First-principles data

Within PBEsol, Ta2MoHg (Fm-3m) (external pressure of 4 GPa) is found to have a lowest zone-center optical phonon frequency (negative if imaginary) of 121.8 cm⁻¹.
Within PBE, ScIn2GaN4 (P3m1) is found to have a length of lattice vector a of 3.477 Å, a unit-cell parameter c of 11.20 Å, a D_calc of 5.671 g/cm³, a ⟨d_NN⟩ of 2.076 Å, a smallest first-neighbour distance of gallium of 1.955 Å and a longest Ga–X distance (X = first-shell neighbor) of 2.085 Å.
Within PBE, rhombohedral Sb (R-3m) (+1% biaxial strain in the (0001) plane) (remark: without LO-TO splitting) is found to have a top zone-centre optical mode of 142 cm⁻¹. Measurements on unstrained Sb (R-3m) find a highest zone-centre phonon of 155.8 cm⁻¹ (single crystal, 7 K, femtosecond pump-probe reflectivity).
Within PBEsol, IrCoGe2 (P2_1) is found to have a formation energy per atom of -0.2 eV/atom.